Computed values

Formula; Space group; Case; Method; Result; lab value
Co₅Ru₃Si₈; R3, #146; Ir_{Co} (next to 7 Si), 1-in-10 replacement; DFT-PBEsol; "lattice constant a 6.421 Å; lattice constant c 15.71 Å; mean distance from the doped site to its 7 nearest neighbours 2.472 Å; change in volume per atom 1.463 %"; -
Nb2C; P-3m1; W substituting for Nb, 1 in 18; DFT-r2SCAN; "lattice constant a 3.125 Å; lattice constant c 4.965 Å; mean distance from the doped site to its 3 nearest neighbours 2.143 Å; change in volume per atom -0.682 %"; -
Al2SSe2; I41md; -; DFT-HSE06; "lattice constant a 6.985 Å; lattice constant c 11.27 Å"; -
SnRhRuY; F4̄3m, #216; -; DFT-r2SCAN; "lattice constant a 6.581 Å; density 9.593 g/cm³; mean distance to the nearest neighbour 2.850 Å; shortest distance between two atoms 2.850 Å"; -
Ca3Pd2; P4/mbm; -; DFT-r2SCAN; "lattice constant a 7.785 Å; lattice constant c 4.159 Å; density 4.388 g/cm³; mean distance to the nearest neighbour 2.971 Å; shortest distance between two atoms 2.824 Å"; -
brownmillerite dicalcium aluminate; -; Hg_{Al} (4-fold site), 1-in-8 replacement; DFT-r2SCAN; "lattice constant a 14.98 Å; lattice constant b 5.337 Å; lattice constant c 5.206 Å; mean distance from the doped site to its 4 nearest neighbours 2.195 Å; change in volume per atom 2.531 %"; -
A15 PtMo₃; Pm3̄n, #223; Nb_{Mo}, 1-in-24 replacement; DFT-r2SCAN; "lattice constant a 4.993 Å; mean distance from the doped site to its 14 nearest neighbours 2.921 Å; change in volume per atom 0.513 %"; -
monoclinic digallium triselenide; -; Cu_{Ga} (site 2 of 2), 1-in-12 replacement; DFT-r2SCAN; "lattice constant a 6.727 Å; lattice constant b 11.75 Å; lattice constant c 6.592 Å; mean distance from the doped site to its 4 nearest neighbours 2.404 Å; change in volume per atom -1.539 %"; -
KVS2O8; R-3; F substituting for O (4-fold site), 1 in 32; DFT-r2SCAN; "lattice constant a 4.857 Å; lattice constant c 23.16 Å; mean distance from the doped site to its nearest neighbour 1.586 Å; change in volume per atom -0.048 %"; -
TiAl2; C2/m; -; DFT-r2SCAN; "lattice constant a 12.07 Å; lattice constant b 3.914 Å; lattice constant c 3.990 Å"; -
GaTi₂C MAX phase; -; Ga-site vanadium, 25% V doping; DFT-r2SCAN; "lattice constant a 3.042 Å; lattice constant c 13.48 Å; mean distance from the doped site to its 12 nearest neighbours 2.933 Å; change in volume per atom -0.793 %"; -
Al₂CuIr; Cmme, #67; Pb_{Ir}, 1-in-8 replacement; DFT-r2SCAN; "lattice constant a 5.241 Å; lattice constant b 7.914 Å; lattice constant c 5.349 Å; mean distance from the doped site to its 14 nearest neighbours 2.929 Å; change in volume per atom 4.313 %"; -
Ag₆Au₂Sb; Immm, #71; -; DFT-r2SCAN; "lattice constant a 3.026 Å; lattice constant b 8.795 Å; lattice constant c 12.40 Å; density 11.70 g/cm³; mean distance to the nearest neighbour 2.871 Å; shortest distance between two atoms 2.832 Å"; -
Zn₄AgAu₅; P4/mmm, #123; -; DFT-r2SCAN; "lattice constant a 3.061 Å; lattice constant c 17.05 Å"; -
MoV; Pm3̄m, #221; Hf_{V}, 1-in-16 replacement; DFT-r2SCAN; "lattice constant a 3.073 Å; mean distance from the doped site to its 8 nearest neighbours 2.730 Å; change in volume per atom 1.571 %"; -
GeSi₄; I4̄m2, #119; P_{Ge}, 1-in-10 replacement; DFT-r2SCAN; "lattice constant a 3.868 Å; lattice constant c 27.35 Å; mean distance from the doped site to its 4 nearest neighbours 2.343 Å; change in volume per atom -0.750 %"; -
Cu₂La₂O₅; Pbam, #55; -; DFT-r2SCAN; "lattice constant a 5.444 Å; lattice constant b 10.50 Å; lattice constant c 3.891 Å"; a = 5.546, b = 10.472, c = 3.88 Å (296 K, diffraction, on the paper's own axes)
AlZnAsS; R3m, #160; -; DFT-HSE06; "lattice constant a 3.945 Å; lattice constant c 19.14 Å; density 3.849 g/cm³; mean distance to the nearest neighbour 2.363 Å; shortest distance between two atoms 2.306 Å"; -
lithium niobite; P6₃/mmc, #194; -; DFT-r2SCAN; "lattice constant a 2.903 Å; lattice constant c 10.41 Å"; a = 2.9, c = 10.46 Å (experimental value quoted from earlier work)
Ag₃Pt₅; Cmmm, #65; -; DFT-r2SCAN; "lattice constant a 7.800 Å; lattice constant b 8.150 Å; lattice constant c 3.996 Å"; -
RuB; P-6m2; Mo substituting for Ru, 1 in 18; DFT-r2SCAN; "lattice constant a 2.858 Å; lattice constant c 2.860 Å; mean distance from the doped site to its 6 nearest neighbours 2.208 Å; change in volume per atom 0.606 %"; -
V₂Bi₄O₁₁; P1̄, #2; -; DFT-HSE06; "lattice constant a 5.743 Å; lattice constant b 5.751 Å; lattice constant c 8.255 Å"; -
NbTaCu₆Se₈; I4̄m2, #119; P_{Se} (next to 3 Cu and 1 Ta), 1-in-16 replacement; DFT-r2SCAN; "lattice constant a 7.999 Å; lattice constant c 11.32 Å; mean distance from the doped site to its 4 nearest neighbours 2.314 Å; change in volume per atom -0.396 %"; -
L12 InPt₃; Pm3̄m, #221; Ge_{In}, 1-in-8 replacement; DFT-r2SCAN; "lattice constant a 4.004 Å; mean distance from the doped site to its 12 nearest neighbours 2.800 Å; change in volume per atom -0.788 %"; -